DFT results

DFT-HSE06 gives BaZnGeSe4 (#40) a theoretical direct gap Eg^dir of 2.54 eV and a bandgap calculated with spin–orbit coupling (SOC) of 2.28 eV. Measurements on it find a band gap of 2.46 eV (powder).
r2SCAN+U gives ScMoO3 (#148) a theoretical direct gap Eg^dir of 3.51 eV.
DFT-HSE06 predicts that Sr4Ta2O9 (#165) has a theoretical direct gap Eg^dir of 5.82 eV.
DFT-HSE06 predicts that Ho3RhO6 (#148) (remark: 4f levels left out) has a theoretical direct gap Eg^dir of 3.86 eV.
r2SCAN+U gives wolframite-type manganese molybdate a theoretical direct gap Eg^dir of 1.92 eV and a bandgap calculated with spin–orbit coupling (SOC) of 1.79 eV.
DFT-HSE06 predicts that NiSnS (#198) has a theoretical direct gap Eg^dir of 0.32 eV and a bandgap calculated with spin–orbit coupling (SOC) of 0.10 eV.
DFT-HSE06 gives In6MoO12 (#148) a theoretical direct gap Eg^dir of 3.72 eV.
DFT-HSE06 gives Mn4RhS8 (#12) a theoretical direct gap Eg^dir of 0.35 eV.
HSE06+D3 gives ordered AlSb0.5As0.5 (#122) a theoretical direct gap Eg^dir of 1.77 eV, a mass density of 4.17 g cm⁻³ and a formation energy with respect to competing phases of 17 meV per atom.
r2SCANh gives brownmillerite-type Sr2In2O5 a theoretical direct gap Eg^dir of 2.21 eV, a bandgap calculated with spin–orbit coupling (SOC) of 2.21 eV, a mass density of 5.78 g cm⁻³ and a formation energy with respect to competing phases of 45 meV per atom.
DFT-HSE06 gives B20 RuGe (#198) a theoretical direct gap Eg^dir of 0.70 eV, a bandgap calculated with spin–orbit coupling (SOC) of 0.51 eV, a mass density of 10.26 g cm⁻³ and a formation energy with respect to competing phases of -46 meV per atom. Experimentally, it has a band gap of 0.15 eV (B20 cubic, ceramic, electrical resistivity).
DFT-HSE06 predicts that Ti4Sb2O11 (#15) has a theoretical direct gap Eg^dir of 3.52 eV.
DFT-HSE06 predicts that Ba2GeSi3O10 (P21) has a theoretical direct gap Eg^dir of 6.25 eV.
DFT-HSE06 predicts that Li2CdSiSe4 (#82) has a theoretical direct gap Eg^dir of 3.56 eV and a bandgap calculated with spin–orbit coupling (SOC) of 3.42 eV.
DFT-HSE06 gives Y6WO12 (#148) a theoretical direct gap Eg^dir of 4.63 eV.
DFT-r2SCAN predicts that La3AlC3 (#14) (ISPIN = 1) has a theoretical direct gap Eg^dir of 0.83 eV.
DFT-HSE06 gives sodalite-type Sr4Al6O12Se a theoretical direct gap Eg^dir of 4.13 eV.
DFT-HSE06 gives PrMnO4 (#14) (remark: 4f levels left out) a theoretical direct gap Eg^dir of 2.99 eV and a bandgap calculated with spin–orbit coupling (SOC) of 2.99 eV.
DFT-HSE06 gives gold(III) oxide (#43) a theoretical direct gap Eg^dir of 2.80 eV.
DFT-HSE06 gives calcium stannate (#63) a theoretical direct gap Eg^dir of 4.39 eV and a bandgap calculated with spin–orbit coupling (SOC) of 4.39 eV. Experimentally, CaSnO3 (Pnma) has an optical gap of 4.44 eV (at an unstated temperature).
DFT-HSE06 predicts that GaMo4S8 (#216) has a theoretical direct gap Eg^dir of 1.10 eV.
DFT-HSE06 gives MnOCl (P21/m) a theoretical direct gap Eg^dir of 2.60 eV.
DFT-HSE06 predicts that Ba3ScBi3 (#64) has a theoretical direct gap Eg^dir of 1.24 eV and a bandgap calculated with spin–orbit coupling (SOC) of 0.92 eV.
DFT-HSE06 predicts that Mg2In2Te5 (#5) has a theoretical direct gap Eg^dir of 2.03 eV and a bandgap calculated with spin–orbit coupling (SOC) of 1.76 eV.
DFT-HSE06 predicts that CsSmCdTe3 (#63) (remark: 4f levels left out) has a theoretical direct gap Eg^dir of 2.22 eV and a bandgap calculated with spin–orbit coupling (SOC) of 1.91 eV.
DFT-HSE06 gives Sm2Hf2O7 pyrochlore (remark: 4f levels left out) a theoretical direct gap Eg^dir of 5.22 eV and a bandgap calculated with spin–orbit coupling (SOC) of 5.13 eV.
DFT-HSE06 predicts that AgSb2Te3Cl (#11) has a theoretical direct gap Eg^dir of 0.83 eV and a bandgap calculated with spin–orbit coupling (SOC) of 0.38 eV.
DFT-HSE06 gives ZrVO4 (#13) a theoretical direct gap Eg^dir of 3.02 eV and a bandgap calculated with spin–orbit coupling (SOC) of 2.93 eV.
DFT-HSE06 predicts that Bi3SbTe6 (P21/m) has a theoretical direct gap Eg^dir of 1.00 eV and a bandgap calculated with spin–orbit coupling (SOC) of 0.51 eV.
DFT-r2SCAN predicts that spinel magnesium chromite has a theoretical direct gap Eg^dir of 2.79 eV. Experimentally, MgCr2O4 (Fd-3m) has an optical gap of 1.95 eV (nanostructure, diffuse reflectance).
DFT-HSE06 predicts that Cu2ZnSnS4 (I-4) has a theoretical direct gap Eg^dir of 1.31 eV.
DFT-HSE06 predicts that ZrSnO4 (#13) has a theoretical direct gap Eg^dir of 5.40 eV and a bandgap calculated with spin–orbit coupling (SOC) of 5.24 eV.